Q: What does optB88-vdW give for NbW3Se6Te2 [Pm] (-0.8% uniaxial strain along [010]) (remark: doubtful)?
A: The electronic density of states near the Fermi level (within about 0.4 eV) is 0.280 states/eV per atom.

Task: estimate the SCAN result for HfTaMoC3 [P-3m1, #164] (at 10 GPa).
Answer: electronic density of states near the Fermi level (within about 0.4 eV) 0.324 states/eV per atom

Task: estimate the DFT-PBE result for Cu6S5Te [P3m1].
Answer: electronic density of states near the Fermi level (within about 0.4 eV) 0.785 states/eV per atom

Q: What does DFT-PBEsol give for Mn2CoNi [Pmmm]?
A: The electronic density of states near the Fermi level (within about 0.4 eV) is 1.265 states/eV per atom and the highest spin moment of any atom is 2.053 μB.

Q: What does DFT (LDA) give for ZrCo6Ge6 [P6/mmm, #191]?
A: The electronic density of states near the Fermi level (within about 0.4 eV) is 0.717 states/eV per atom.

Task: estimate the DFT (LDA) result for lacunar spinel Mo4GaSe8.
Answer: electronic density of states near the Fermi level (within about 0.4 eV) 0.393 states/eV per atom and highest spin moment of any atom 0.001 μB

Task: estimate the GFN1-xTB (tight binding) result for Ge5C7 [P3m1, #156] (at 2 GPa).
Answer: electronic density of states near the Fermi level (within about 0.4 eV) 0.180 states/eV per atom

Q: What does TPSS give for Hf5NbC6 [C2/m, #12] (+2% biaxial strain in the (001) plane)?
A: The electronic density of states near the Fermi level (within about 0.4 eV) is 0.189 states/eV per atom.

Task: estimate the DFT-r2SCAN result for Fe3N4 [Fd-3m].
Answer: electronic density of states near the Fermi level (within about 0.4 eV) 0.520 states/eV per atom, spin polarisation in the vicinity of the Fermi level -10.88 % and highest spin moment of any atom 2.322 μB

Q: What does DFT-r2SCAN give for B13P2 [R-3m, #166] (at 8 GPa)?
A: The electronic density of states near the Fermi level (within about 0.4 eV) is 0.186 states/eV per atom.

Task: estimate the DFT (LDA) result for Hf3ZrN2 [Cc, #9].
Answer: electronic density of states near the Fermi level (within about 0.4 eV) 0.452 states/eV per atom

Task: estimate the DFT-PBEsol result for BaSrAu10 [P6/mmm, #191] (-0.8% uniaxial strain along [0001]).
Answer: electronic density of states near the Fermi level (within about 0.4 eV) 0.379 states/eV per atom

Q: What does DFT-PBEsol give for WCoSi [Amm2, #38] (+1.6% uniaxial strain along [010])?
A: The electronic density of states near the Fermi level (within about 0.4 eV) is 0.612 states/eV per atom.

Task: estimate the DFT-PBEsol result for FeBi [Cmcm, #63] (remark: not the ground state).
Answer: electronic density of states near the Fermi level (within about 0.4 eV) 1.199 states/eV per atom and highest spin moment of any atom 2.111 μB

Task: estimate the DFT-PBE result for Mo4Se3Te5 [Pm, #6] (+2% biaxial strain in the (001) plane, other dimensions held).
Answer: electronic density of states near the Fermi level (within about 0.4 eV) 0.362 states/eV per atom

Q: What does r2SCAN+rVV10 give for CoPt3Ni4Si8 [Cm, #8]?
A: The electronic density of states near the Fermi level (within about 0.4 eV) is 0.269 states/eV per atom.

Task: estimate the DFT-PBE result for CuCo5S8 [F-43m, #216].
Answer: electronic density of states near the Fermi level (within about 0.4 eV) 0.567 states/eV per atom

Task: estimate the DFT-r2SCAN result for Ti2NiAl3 [Pmm2, #25].
Answer: electronic density of states near the Fermi level (within about 0.4 eV) 0.709 states/eV per atom

Task: estimate the vdW-DF-cx result for SbVS4 [P6_3/mmc, #194] (spins ferromagnetic).
Answer: electronic density of states near the Fermi level (within about 0.4 eV) 0.605 states/eV per atom, spin polarisation in the vicinity of the Fermi level 37.18 % and highest spin moment of any atom 0.978 μB

Task: estimate the DFT-PBEsol result for TaVS5 [P2/m, #10].
Answer: electronic density of states near the Fermi level (within about 0.4 eV) 0.479 states/eV per atom

Q: What does DFT-PBEsol give for beta-Fe2PO5 [I41/amd] (-0.5% uniaxial strain along [110])?
A: The electronic density of states near the Fermi level (within about 0.4 eV) is 0.522 states/eV per atom, the highest spin moment of any atom is 3.538 μB, the E_strained − E_unstrained is 0.136 meV atom⁻¹ and the uniaxial normal stress (compression negative) is -0.885 GPa.
When unstrained Fe2PO5 (Pnma) is measured, the ordered moment is 4.22 μB (for Fe, the larger of two iron sites, at 12.1 K).

Task: estimate the PBE+D3(BJ) result for Zr4SSe6Te [P3m1, #156].
Answer: electronic density of states near the Fermi level (within about 0.4 eV) 0.177 states/eV per atom

Task: estimate the DFT-PBEsol result for PtNi3Si8 [R-3m, #166].
Answer: electronic density of states near the Fermi level (within about 0.4 eV) 0.300 states/eV per atom

Q: What does DFT-PBEsol give for MnFe2CoNi8 [Pmm2, #25] (+1.6% biaxial strain in the (010) plane, other dimensions held)?
A: The electronic density of states near the Fermi level (within about 0.4 eV) is 0.871 states/eV per atom, the spin polarisation in the vicinity of the Fermi level is -41.94 % and the highest spin moment of any atom is 3.237 μB.